K2Al2Sb3 (P21/c): calculated and measured properties

Volume. Measurements give 31.62 Å³/atom (293 K, diffraction). Calculations give 31.53 Å³/atom with r2SCAN+rVV10.